DFT results

Q: What does PBE give for CeSrO₃ (space group P3m1, no. 156) (+1.6% biaxial strain in the (0001) plane) (remark: without LO-TO splitting)?
A: The highest optical phonon frequency at Γ is 498 cm-1.

Experimentally, unstrained SiO2 (P3221) has a highest zone-centre phonon of 1157 cm⁻¹ (1.5 K, infrared reflectivity fit).
Q: What does PBE give for α-quartz SiO₂ (+3% biaxial strain in the (0001) plane, other dimensions held) (remark: without LO-TO splitting)?
A: The highest optical phonon frequency at Γ is 1140 cm-1.

Measurements on Si0.5Ge0.5 (diamond-type random alloy, Fd-3m) find a highest zone-centre phonon of 490 cm⁻¹ (film, 300 K, Raman scattering).
Task: estimate the PBEsol result for SiGe (space group R3m, no. 160) (+0.5% biaxial strain in the (0001) plane) (remark: without LO-TO splitting).
Answer: highest optical phonon frequency at Γ 456 cm-1

Measurements on WSSe (Janus 2H-type monolayer, P3m1) find a highest zone-centre phonon of 420 cm⁻¹ (monolayer, 298 K, Raman).
Q: What does PBE+D3(BJ) give for WSSe (space group R3m, no. 160) (remark: without LO-TO splitting)?
A: The highest optical phonon frequency at Γ is 417 cm-1.

Q: What does r2SCAN+rVV10 give for tetragonal FeS (remark: without LO-TO splitting)?
A: The highest optical phonon frequency at Γ is 424 cm-1.

As measured, Si (Fd-3m) at ambient pressure has a highest zone-centre phonon of 520 cm⁻¹ (Raman scattering).
Q: What does PBEsol give for Si-III (at 4.5 GPa) (remark: without LO-TO splitting)?
A: The highest optical phonon frequency at Γ is 504 cm-1.

Task: estimate the SevenNet-l3i5+D3(BJ) (machine-learned potential) result for In4TeSeS2 (space group P3m1) (remark: without LO-TO splitting).
Answer: highest optical phonon frequency at Γ 274 cm-1

Task: estimate the PBEsol result for C15 Al₂Lu (remark: without LO-TO splitting).
Answer: highest optical phonon frequency at Γ 431 cm-1

Q: What does PET-OMAD-S (machine-learned potential) give for Al₄C₂TeSe (space group R3m, no. 160) (remark: without LO-TO splitting)?
A: The highest optical phonon frequency at Γ is 745 cm-1.

Q: What does PET-OMAD-S (machine-learned potential) give for SnGe (space group F-43m) (remark: without LO-TO splitting)?
A: The highest optical phonon frequency at Γ is 227 cm-1.

Task: estimate the LDA result for Al₄PtCo₂Ru (space group Cmmm, no. 65) (remark: without LO-TO splitting).
Answer: highest optical phonon frequency at Γ 447 cm-1

Q: What does MACE-MPA-0 (machine-learned potential) give for SnPtAlLi (space group F4̄3m, no. 216) (remark: without LO-TO splitting)?
A: The highest optical phonon frequency at Γ is 308 cm-1.

Q: What does PET-OMAD-S (machine-learned potential) give for Ga₂AlAs₃ (space group P3m1, no. 156) (remark: without LO-TO splitting)?
A: The highest optical phonon frequency at Γ is 355 cm-1.

Q: What does SevenNet-0 (machine-learned potential) give for Sn₂InAu₂Pd₃ (space group Pmm2, no. 25) (remark: without LO-TO splitting)?
A: The highest optical phonon frequency at Γ is 171 cm-1.

Task: estimate the PET-OMat-S (machine-learned potential) result for Sn₅C₄Ge (space group Imm2, no. 44) (remark: without LO-TO splitting).
Answer: highest optical phonon frequency at Γ 586 cm-1

Q: What does PBEsol give for ZrHfSe₄ (space group I4̄m2, no. 119) (remark: without LO-TO splitting)?
A: The highest optical phonon frequency at Γ is 205 cm-1.

Q: What does PBE give for SnSiC2 (space group P-4m2) (+3% biaxial strain in the (110) plane) (remark: without LO-TO splitting)?
A: The highest optical phonon frequency at Γ is 651 cm-1.

Task: estimate the PBE result for InScN₂ (space group P3m1, no. 156) (remark: without LO-TO splitting).
Answer: highest optical phonon frequency at Γ 548 cm-1

Experiment gives unstrained TiO2 (anatase, I41/amd) a highest zone-centre phonon of 639 cm⁻¹ (powder, Raman).
Q: What does PET-OMat-S (machine-learned potential) give for anatase TiO₂ (space group I4₁/amd, no. 141) (-2% biaxial strain in the (110) plane) (remark: without LO-TO splitting)?
A: The highest optical phonon frequency at Γ is 620 cm-1.

Experimentally, ScN (Fm-3m) has a highest zone-centre phonon of 340.7 cm⁻¹ (film, spectroscopic ellipsometry).
Task: estimate the PBE result for layered hexagonal ScN (remark: without LO-TO splitting).
Answer: highest optical phonon frequency at Γ 496 cm-1

Q: What does PET-OMat-S (machine-learned potential) give for Ni₃VGeSi₃ (space group Pm, no. 6) (remark: without LO-TO splitting)?
A: The highest optical phonon frequency at Γ is 424 cm-1.

In experiments on GaInP2 (alloy, F-43m), the highest zone-centre phonon is 372 cm⁻¹ (infrared transmission).
Q: What does PBEsol+D3(BJ) give for GaInP₂ (space group P3m1, no. 156) (remark: without LO-TO splitting)?
A: The highest optical phonon frequency at Γ is 368 cm-1.

Q: What does PBE give for NiAs-type MnSe (space group P63/mmc) (-2% biaxial strain in the (0001) plane) (remark: without LO-TO splitting)?
A: The highest optical phonon frequency at Γ is 194 cm-1.

Task: estimate the PBE result for Ni₂PCl (space group P4̄m2, no. 115) (+1% biaxial strain in the (001) plane) (remark: without LO-TO splitting).
Answer: highest optical phonon frequency at Γ 469 cm-1